compound, symmetry, system, observed, method, remark, result
Mo2O3, #60, -, -, r²SCAN+U, -, net magnetic moment μ 0.00 μ_B/atom
Sc(C2H3O3N2)(OH)F, #9, -, -, DFT-HSE06, without LO-TO splitting, highest Γ-point phonon frequency 3656 cm-1
NdAg2Ge2, #139, (114)-oriented surface, -, DFT-r2SCAN, -, surface energy 1.06 J m⁻²
NiRhO3, #148, -, -, r²SCAN+U, -, net magnetic moment μ 0.20 μ_B/atom
Cs2PbGe, #112, (001)-oriented surface, -, DFT-r2SCAN, -, valence band maximum below the vacuum level 2.24 eV
NiCuBe2, #225, -, -, DFT-r2SCAN, -, bulk modulus 175 GPa
Ni14GaAs, P4/mmm, -, -, DFT-r2SCAN, -, volume per atom 10.8 Å^3/atom
GeSi4Se6, #216, -, -, DFT-r2SCAN, -, ΔEf -0.38 eV/atom
Ba2WO5, #62, -, -, DFT-r2SCAN, -, "phonon thermal conductivity κph in the direction where it is highest, from the Boltzmann equation with r2SCAN at 300 K 2.27 W/m·K"
SrMnO3, #221, -, -, r²SCAN+U, -, ΔEf -2.51 eV/atom
VO2, P4/nmm, -, VO2 (P21/c): volume = 9.84 Å³/atom (diffraction), r²SCAN+U, -, volume per atom 10.6 Å^3/atom
V5Si3B, #193, -, -, DFT-r2SCAN, -, ΔEf -0.68 eV/atom